DFT results

zirconium titanium nitride (ZrTi2N3) (space group I4/mmm, no. 139), (110) face, t_film = 6.5 Å by PET-OMAD-S (machine-learned potential) => specific surface energy 1.29 J/m^2
barium hafnium tin oxide (Ba3HfSn2O9) (space group P4/mmm, no. 123) by r2SCAN => lattice constant a 4.151 Å, length of lattice vector c 12.40 Å
cadmium iridium oxide (CdIrO3) (space group Cmcm, no. 63) by LDA => density of states N(E) averaged over approximately EF ± 0.4 eV 0.616 states/eV per atom, largest local spin magnetic moment μ_spin 0.000 μ_B
intermetallic CaBi2 (space group Cmcm, no. 63) by SevenNet-0 (machine-learned potential) => mean atomic volume 31.6 A^3/atom; vs measured: volume = 30.82 Å³/atom (diffraction)
Ti2N2FBr, neutral vacant Ti site (Va_Ti) (4-fold site) in a sheet, calculated in a cell of 24 atoms by LDA (remark: doubtful) => E_vac − E_CBM 7.59 eV
Mo4S3Te5 (space group P3m1, no. 156), Se dopant on a Te site (Se_Te) (site 1 of 5), 1-in-15 replacement by rev-vdW-DF2 (remark: doubtful) => length of lattice vector c 26.63 Å
aluminum gallium antimonide (AlGa3Sb4) (space group P-43m, no. 215) by PBEsol => Hill shear modulus 30.60 GPa, E_VRH 76.94 GPa, energy relative to the composition-weighted average of GaSb and AlSb in their F-43m forms 3.161 meV per atom, Hill-averaged Poisson ratio 0.257, theoretical Vickers hardness (Hv, empirical model) 4.621 GPa, longitudinal sound speed in the polycrystalline material 4.233 km s⁻¹
intermetallic RuRh(001) surface (space group C2/m, no. 12), t_film = 12.3 Å by SevenNet-0 (machine-learned potential) => specific surface energy 2.20 J/m^2
GeCr2SiSe6, neutral vacant Cr site (Va_Cr) in a sheet, 30 atoms per supercell, pure elements as reference by MACE-MPA-0 (machine-learned potential) => defect formation enthalpy ΔHf 2.19 eV
Cu3Al (space group Pmmn), Zn substituting for Al, 25% Zn by PBE => density of states N(E) averaged over approximately EF ± 0.4 eV 0.316 states/eV per atom
Pb3SiSn4 (space group Cm) by PBEsol => mean atomic volume 35.0 A^3/atom
B4Ge (space group Cm, no. 8) by PBEsol => mean atomic volume 9.9 A^3/atom
Hg4TeS3 (space group P-43m, no. 215) by SCAN (remark: doubtful: it includes the strain energy of another functional's geometry) => energy relative to the composition-weighted average of HgTe and HgS in their F-43m forms 23.91 meV per atom
magnesium cadmium mercury telluride (Mg2CdHgTe4) (space group Pm, no. 6), neutral vacant Mg site (Va_Mg) (site 1 of 2), calculated in a cell of 32 atoms by PBEsol (remark: doubtful) => total spin moment ms of the cell 0.367 μ_B, largest local spin magnetic moment μ_spin 0.028 μ_B
rock-salt HfN (space group Fm-3m) by r2SCAN => B0 284 GPa; vs measured: bulk modulus = 306 GPa (rock salt, from single-crystal elastic constants)
tantalum niobium nitride (Ta2NbN3) (space group P-62m, no. 189), (10-10) face, t_film = 13.5 Å by PBEsol => density of states N(E) averaged over approximately EF ± 0.2 eV 0.397 states/eV per atom